crystal & symmetry & system & theory & remark & ω$_{max}$(Γ) [cm-1] & expt. \\
\hline
Cu$_2$CdSiSTe$_2$Se & Cm, #8 & - & HSE06 & without LO-TO splitting & 455 & - \\
Y2PdAg & Amm2 & - & PBEsol & without LO-TO splitting & 176 & - \\
In$_5$AlN$_6$ & R3, #146 & - & PBEsol & without LO-TO splitting & 619 & - \\
Rb$_2$HgZnF$_6$ & Fm$\bar{3}$m, #225 & - & PET-MAD-S 1.6 (machine-learned potential) & without LO-TO splitting & 495 & - \\
Ag$_6$AsPS$_8$ & Pm, #6 & -0.8% uniaxial strain along [100] & PBEsol & without LO-TO splitting & 501 & - \\
Y4CNO2 & I4/mmm & - & PBEsol & without LO-TO splitting & 480 & - \\
CsI & P63/mmc & - & PBEsol & without LO-TO splitting & 68 & CsI (Pm-3m): highest zone-centre phonon 63.71 cm⁻¹ (measured phonon dispersion) \\
tetragonal SrHfO3 & I4/mcm & - & r2SCAN & without LO-TO splitting & 830 & - \\
Zr$_3$S$_2$Se$_4$ & R3, #146 & +2% uniaxial strain along [0001] & PET-OMat-S+D3(BJ) (machine-learned potential) & without LO-TO splitting & 306 & - \\
Sc3In3GaN7 & R3m & +0.5% biaxial strain in the (0001) plane & PBEsol & without LO-TO splitting & 628 & - \\
1T-HfSe$_2$ & P$\bar{3}$m1, #164 & +1.5% shear strain between [1-100] and [0001] & LDA & without LO-TO splitting & 220 & - \\
RbCdCl$_3$ & P6$_3$/mmc, #194 & - & PBEsol & without LO-TO splitting & 257 & - \\